Computed values

We ran r2SCAN on Ti<sub>3</sub>PtC<sub>2</sub> (space group #194) and found that its density of states within about 0.4 eV of the Fermi level is 0.521 states/eV per atom.
When Hf<sub>4</sub>RhPd (space group #65) is calculated with LDA (remark: doubtful: it includes the strain energy of another functional's geometry), the formation energy is -0.58 eV per atom.
When SiCO<sub>4</sub> (space group #1) is calculated with WC (remark: doubtful: it includes the strain energy of another functional's geometry), the formation energy is -1.81 eV per atom.
We ran HSE06 on the (010) surface of Sr2CdTeO6 (space group C2/m) (11.5 Å film) and found that its mean distance to the nearest neighbour is 2.062 Å, its distance between the film's outermost nuclei is 10.90 Å and its shortest distance between two atoms is 1.846 Å.
We ran r2SCAN on BaCu<sub>2</sub>Se<sub>2</sub> (space group #164) and found that its volume is 22.7 Å³ per atom. When BaCu2Se2 (Pnma) is measured, the volume is 21.75 Å³/atom (diffraction).
When a S<sub>O</sub> center in YAsO (space group #8) (1-in-10 replacement) is calculated with PBEsol, the density of states within about 0.4 eV of the Fermi level is 0.162 states/eV per atom.
We ran rev-vdW-DF2 on HfZrTi<sub>2</sub>Sn<sub>2</sub>S<sub>12</sub> (space group #1) and found that its mean distance from Zr to its 6 nearest neighbours is 2.564 Å.
We ran r2SCAN+SOC on a Hf<sub>Nb</sub> center in Ti<sub>2</sub>NbSn (space group #131) (1-in-8 replacement) and found that its density of states within about 0.4 eV of the Fermi level is 1.302 states/eV per atom.
We ran MACE-MPA-0 (machine-learned potential) on ScFeSi (space group #139) and found that its elastic constant C44 is 49.40 GPa, its Poisson's ratio (Hill average) is 0.282, its longitudinal speed of sound in a polycrystal is 6.081 km/s, its transverse speed of sound in a polycrystal is 3.349 km/s and its elastic Debye temperature is 445.2 K.
When a Cl<sub>O</sub> center in MgLa<sub>2</sub>NbO<sub>6</sub> (space group #148) (1-in-18 replacement) is calculated with HSE03+SOC, the density of states within about 0.4 eV of the Fermi level is 0.217 states/eV per atom.
When YBiO2I2 (space group P4mm) is calculated with rVV10, the mean electron effective mass is 0.23 electron masses.
When a Ba<sub>Gd</sub> center (site 2 of 3) in Gd<sub>3</sub>SbO<sub>3</sub> (space group #12) (x_Ba = 16.7%) is calculated with PBEsol (remark: not the ground state), the lattice constant a is 13.49 Å, the lattice constant b is 3.774 Å, the lattice constant c is 12.14 Å, the mean distance from the doped site to its 4 nearest neighbours is 2.667 Å and the change in volume per atom is 5.868 %.
We ran HSE06 on Ta2CrFe (space group Fm-3m) and found that its density of states within about 0.4 eV of the Fermi level is 0.184 states/eV per atom.
When a (100)-oriented surface of SrSeO<sub>4</sub> (strontium selenate) (space group #63) (11.2 Å thick) is calculated with MACE-MPA-0 (machine-learned potential), the surface energy is 0.32 J/m².
We ran r2SCAN on a Sb<sub>Cu</sub> center in delafossite copper aluminum dioxide (space group #166) (1-in-13 replacement) and found that its net spin moment of the cell is 2 μB and its largest spin moment on one atom is 0.191 μB.
When a Te<sub>As</sub> center (site 1 of 4) in CdAl<sub>4</sub>As<sub>4</sub>Se (space group #160) (1-in-16 replacement) is calculated with LDA (remark: doubtful: it includes the strain energy of another functional's geometry), the substitution energy is 0.92 eV.
We ran HSE06 on a Si<sub>C</sub>[0] center (site 2 of 8) in TaSi<sub>7</sub>C<sub>8</sub> (space group #8) (calculated in a cell of 32 atoms) and found that its density of states within about 0.4 eV of the Fermi level is 0.058 states/eV per atom.
We ran HSE06 on Y<sub>2</sub>SSeH<sub>2</sub> (space group #164) and found that its lattice constant a is 3.793 Å, its lattice constant c is 7.598 Å, its density is 5.102 g/cm³, its mean distance to the nearest neighbour is 2.424 Å and its shortest distance between two atoms is 2.190 Å.
When a (110)-oriented surface of In<sub>2</sub>PAs (space group #31) (8.2 Å thick) is calculated with HSE06, the theoretical smallest direct gap is 1.399 eV.
We ran rVV10 on a sheet of AgCrP2S6 (space group P2/c) (1 layer) (remark: not the ground state) and found that its mean electron effective mass is 1.58 electron masses.
We ran vdW-DF3-opt1 on Sr<sub>2</sub>Zn<sub>3</sub>O<sub>5</sub> (space group #71) and found that its hole mass (harmonic mean over directions) is 1.247 m_e.
When a V<sub>Mo</sub>[0] center (next to 2 S, 2 Se and 2 Te) in Mo<sub>3</sub>S<sub>3</sub>Se<sub>2</sub>Te (space group #1) (calculated in a cell of 36 atoms) is calculated with HISS, the theoretical gap between filled and empty levels is 0.524 eV, the net spin moment of the cell is 2 μB and the largest spin moment on one atom is 0.507 μB.
We ran HISS on a sheet of Zr2SeTe3 (space group P-3m1) (1 layer) (remark: doubtful) and found that its electron affinity is 4.97 eV.
We ran r2SCAN on a H<sub>O</sub> center (3-fold site) in YSeO<sub>3</sub>F (space group #14) (1-in-12 replacement) and found that its theoretical gap between filled and empty levels is 0.943 eV.